Compound & Symmetry & Case & Functional & Remark & Result & experiment \\
\hline
CdPbS$_2$ & No. 156 & under 1.5 GPa & PBE & - & harmonic average of the effective mass of holes over crystal directions 0.764 m_e & - \\
ZnSe & No. 186 & in the unit cell of ZnS & PET-MAD-S 1.6 (machine-learned potential) & - & compression modulus 119 GPa & unstrained ZnSe (zincblende, F-43m): bulk modulus 62 GPa (ultrasonic) \\
B2 TiZn & Pm-3m & - & PBEsol & - & C$_{12}$ 120.8 GPa; C$_{44}$ 109.1 GPa & - \\
ordered Mg$_{0.5}$Zn$_{0.5}$H$_2$O$_2$ & No. 10 & +2.4% isotropic strain within the (100) plane & PBE+D3(BJ) & - & atomic volume 8.3 Å3/atom & - \\
CdCl2 & R-3m & +2% biaxial strain in the (0001) plane & HSE06@PBE & - & computed band gap 4.55 eV & unstrained CdCl2 (R-3m): band gap 6.4 eV (single crystal, near-normal-incidence reflectance) \\
AgLi$_5$O$_2$S & No. 123 & - & PW91 & - & harmonic average of the effective mass of holes over crystal directions 1.158 m_e & - \\
ordered In$_{0.75}$Ga$_{0.25}$N & No. 6 & +0.75% isotropic strain within the (001) plane & PBE & - & longest N–X distance (X = first-shell neighbor) 2.228 Å; ε$_⊥$ (normal to the (001) plane) -0.596 % & - \\
InCuRbN$_2$ & No. 115 & - & PBE & - & ρ 4.755 g/cc; average nearest-neighbour interatomic distance 2.354 Å; unit-cell edge length a 3.982 Å; cell parameter along the c axis 6.427 Å; average distance from the In site to its 4 nearest neighbors 2.175 Å & - \\
spinel Al$_2$ZnSe$_4$ & - & - & PET-OMAD-S (machine-learned potential) & - & isotropic aggregate V$_P$ 4.953 km/s; aggregate shear-wave velocity V$_S$ 2.725 km/s; θ$_D$ from the mean sound velocity 327.9 K & - \\
PdCo$_3$ & No. 44 & uniaxial ε_[100] = -3%, ε$_⊥$ = 0 & r2SCAN & - & D(E) averaged from about 0.2 eV below to about 0.2 eV above E$_F$ 0.775 states/eV per atom; avg. Fermi velocity v$_F$ 3.762 10⁵ m/s; spin polarization near the Fermi level -69.50 %; largest single-site spin moment (m$_{max}$) 1.911 μ_B & - \\
hexagonal ε-NbN & - & relaxed from P63/mmc & WC & - & D(E) averaged from about 0.2 eV below to about 0.2 eV above E$_F$ 0.596 states/eV per atom & - \\
ZnCdPBr & No. 160 & - & LDA & - & atomic volume 20.1 Å3/atom & - \\
Sn$_2$CuAg$_5$ & No. 11 & uniaxial ε_[001] = +2.4%, ε$_⊥$ = 0 & PET-OMat-S (machine-learned potential) & - & strain-induced change in total energy 2.706 meV per atom; σ$_{uniaxial}$ (tensile > 0) 1.865 GPa & - \\
hcp Ag & P63/mmc & - & PBE & - & D(E) averaged from about 0.2 eV below to about 0.2 eV above E$_F$ 0.283 states/eV per atom; avg. Fermi velocity v$_F$ 13.52 10⁵ m/s & - \\
Sn3Si3P8 & P-6 & at 0.5 GPa & PBEsol & - & atomic volume 24.4 Å3/atom & - \\
olivine FeLiPO$_4$ & - & - & WC & - & magnetic moment 0.57 μB per atom & saturation moment per atom 0.6286 μB (orthorhombic olivine, single crystal, in a saturating field, 5 K, pulsed-field magnetization) \\
RbAgVO3 & Cmcm & - & r2SCAN & - & computed E$_g$ sampled on the k-grid (possibly larger than the full-zone gap, set to 0 when less than 0.1 eV) 1.02 eV & - \\
K2AuAs & Cmcm & +2% biaxial strain in the (001) plane & PBE & - & computed band gap 1.01 eV & - \\
TlPt$_2$S$_3$ & No. 164 & +1.5% isotropic strain within the (0001) plane & SevenNet-l3i5 (machine-learned potential) & - & atomic volume 23.5 Å3/atom & - \\
ordered In$_{1.5}$Ga$_{0.5}$O$_3$ & No. 146 & - & HSE06@PBE & - & computed band gap 2.92 eV & - \\
ordered SrHf$_{0.5}$Ti$_{0.5}$O$_3$ & No. 25 & +2% [010] uniaxial strain & SevenNet-l3i5+D3(BJ) (machine-learned potential) & - & atomic volume 13.3 Å3/atom & - \\
beta-Si$_3$N$_4$ & - & - & HSEsol & - & computed band gap 5.61 eV & Si3N4 (amorphous): band gap 5.0 eV (298 K) \\
AgNaO$_4$ & No. 10 & in the unit cell of NaLiO$_4$ & PBE+D3(BJ) & doubtful: the average over energy may be far from the value at the Fermi level itself, and can even change the other way & D(E) averaged from about 0.2 eV below to about 0.2 eV above E$_F$ 0.513 states/eV per atom & - \\
h-BN & No. 194 & -4.5% isotropic strain within the (0001) plane & PBE+rVV10L & - & atomic volume 8.5 Å3/atom & unstrained BN (P63/mmc): volume 9.04 Å³/atom (diffraction) \\